Simulation summary

PBE0 predicts that TiPtSi (F-43m) has a calculated E_gap of 2.4 eV.

r2SCAN+rVV10 predicts that TaNbS2Te2 (P-6m2) (+3% biaxial strain in the (0001) plane, other dimensions held) has a calculated E_gap of 0.0 eV.

GGA-PBEsol predicts that zirconium mononitride (P63/mmc) ([1-100] axis strained by -3%, remaining dimensions unchanged) has a calculated E_gap of 0.0 eV. When unstrained ZrN (Fm-3m) is measured, the band gap is 0 eV (a metal, no gap).

PBEsol0 predicts that 2H-tungsten disulphide (P63/mmc) has a calculated E_gap of 2.2 eV. When it is measured, the band gap is 1.4 eV (bulk, indirect).

mBJ gives beta-silicon nitride (+1.6% biaxial strain parallel to (0001)) a calculated E_gap of 5.7 eV. As measured, unstrained Si3N4 (amorphous) has a band gap of 5.0 eV (stoichiometric).

GGA-PBEsol predicts that orthorhombic calcium chloride (Pnnm) has a calculated E_gap of 5.4 eV. In experiments on CaCl2 (Pnnm), the band gap is 10.5 eV (single crystal, XPS and quantum yield).

HSEsol gives Li2ThN2 (P-3) a calculated E_gap of 3.2 eV.

HSE06@PBE predicts that SnCO4 (Cc) (+2% biaxial strain in the (001) plane) has a calculated E_gap of 4.1 eV.

GGA-PBE gives Hf3ZrN4 (Imm2) (-1% uniaxial strain along [010]) a calculated E_gap of 0.0 eV.

HSE06@PBE predicts that indium(III) phosphide has a calculated E_gap of 1.1 eV. Measurements on it find a band gap of 1.41 eV (direct).

HSE06@PBE gives BeZnSTe (Cm) (-0.8% biaxial strain in the (001) plane) a calculated E_gap of 2.4 eV.

rev-vdW-DF2 gives PbHgSe2 (R3m) a calculated E_gap of 0.5 eV.